C6H26As2Mn3N8S6 (P-1); r²SCAN+rVV10; volume 11 Å³/atom; vs experiment: volume 11.07 Å³/atom (293 K, diffraction)
CsTl3In2I6 (C2/m); r²SCAN+rVV10; volume 44 Å³/atom
Ca2Cu2ZrS5 (C2/m); r2SCAN meta-GGA; volume 19 Å³/atom
Cu8Ge2As (Immm); r2SCAN meta-GGA; volume 13 Å³/atom
TaW8Mo3 (C2/m); r2SCAN meta-GGA; volume 16 Å³/atom
In3ZrSe6 (P21/m); r²SCAN+rVV10; volume 26 Å³/atom
ScRh2Si (Cmcm); r2SCAN meta-GGA; volume 15 Å³/atom
Cs3Pm3NpS8 (R-3m); r²SCAN+rVV10; volume 32 Å³/atom
Rb3TlPa2Se6 (C2/m); r²SCAN+rVV10; volume 33 Å³/atom
V2O3F2 (P-1); r²SCAN+U; volume 11 Å³/atom
Sr2Ir5Ge4 (Fmmm); r2SCAN meta-GGA; volume 19 Å³/atom
MgPd2Sn (P4/mmm); r2SCAN meta-GGA; volume 17 Å³/atom